DFT results

NaAuSe [Cmcm, No. 63] | r2SCAN+rVV10 | average volume per atom 24 Å3/atom
SrN<sub>2</sub> [I4/mmm, No. 139] | r2SCAN+rVV10 | average volume per atom 15 Å3/atom
NaCuAs [P6<sub>3</sub>/mmc, No. 194] | DFT-PBE | average volume per atom 21 Å3/atom
Na<sub>2</sub>PoTe [Cmcm, No. 63] | r2SCAN+rVV10 | average volume per atom 34 Å3/atom
L10 TiIr | DFT-r2SCAN | average volume per atom 15 Å3/atom; vs observed: volume 15.21 Å³/atom (diffraction)
Na<sub>4</sub>CuAuSb<sub>2</sub> [C2/m, No. 12] | r2SCAN+rVV10 | average volume per atom 24 Å3/atom
AgSrTeF [P4/nmm, No. 129] | r2SCAN+rVV10 | average volume per atom 22 Å3/atom
Y<sub>2</sub>H<sub>2</sub>O [P-3m1, No. 164] | DFT-r2SCAN | average volume per atom 12 Å3/atom
Ca<sub>5</sub>As<sub>6</sub>P<sub>2</sub> [C2/m, No. 12] | DFT-r2SCAN | average volume per atom 24 Å3/atom
RbInP<sub>2</sub>S<sub>6</sub> [P312, No. 149] | DFT-HSE06 | average volume per atom 29 Å3/atom
Sr<sub>3</sub>RhSi [P4/nmm, No. 129] | DFT-PBEsol | average volume per atom 34 Å3/atom
TaWO<sub>5</sub>(ClO<sub>2</sub>) [P-1, No. 2] | DFT-r2SCAN | average volume per atom 14 Å3/atom
Ti<sub>2</sub>TaMo<sub>2</sub>S<sub>2</sub> [I4/mmm, No. 139] | DFT-r2SCAN | average volume per atom 17 Å3/atom
Li<sub>2</sub>AgGa [F-43m, No. 216] | DFT-r2SCAN | average volume per atom 15 Å3/atom
TlNbWO<sub>6</sub> [R3m, No. 160] | DFT-r2SCAN | average volume per atom 14 Å3/atom
orthorhombic Ca1 H5 Pt1 [Immm] | DFT-r2SCAN | average volume per atom 10 Å3/atom
TlGeIBr<sub>2</sub> [Cm, No. 8] | optB86b-vdW | average volume per atom 36 Å3/atom
Pb<sub>2</sub>GeSe<sub>3</sub> [P-3m1, No. 164] | r2SCAN+rVV10 | average volume per atom 26 Å3/atom
La<sub>2</sub>CoCuI [Amm2, No. 38] | DFT-r2SCAN | average volume per atom 27 Å3/atom
Bi(BF<sub>4</sub>)F<sub>2</sub> [Cm, No. 8] | r2SCAN+rVV10 | average volume per atom 14 Å3/atom
Er<sub>2</sub>PdSn<sub>6</sub> [Cmmm, No. 65] | DFT-r2SCAN | average volume per atom 25 Å3/atom
HfTi<sub>4</sub>N<sub>5</sub> [R-3m, No. 166] | DFT-r2SCAN | average volume per atom 10 Å3/atom
L12 Pt3Zn [Pm-3m] | DFT-r2SCAN | average volume per atom 15 Å3/atom; vs observed: volume 14.75 Å³/atom (diffraction)
LaBiS<sub>2</sub>Cl<sub>2</sub> [Pmn2<sub>1</sub>, No. 31] | DFT-r2SCAN | average volume per atom 27 Å3/atom
Mg<sub>2</sub>PdZn [Fm-3m, No. 225] | DFT-PBEsol | average volume per atom 16 Å3/atom
Na<sub>3</sub>BaNiGe [P4/nmm, No. 129] | DFT-r2SCAN | average volume per atom 32 Å3/atom
chalcopyrite ZnSiN<sub>2</sub> | r2SCAN+rVV10 | average volume per atom 10 Å3/atom
Rh<sub>2</sub>CdSn [Fm-3m, No. 225] | DFT-r2SCAN | average volume per atom 16 Å3/atom
Y5C3H4 [R-3m] | DFT-r2SCAN | average volume per atom 14 Å3/atom
BiCdO<sub>2</sub>I [P4mm, No. 99] | rev-vdW-DF2 | average volume per atom 23 Å3/atom
PdAsTe [P2<sub>1</sub>3, No. 198] | DFT-r2SCAN | average volume per atom 22 Å3/atom
Y<sub>3</sub>InN [Pm-3m, No. 221] | DFT-r2SCAN | average volume per atom 22 Å3/atom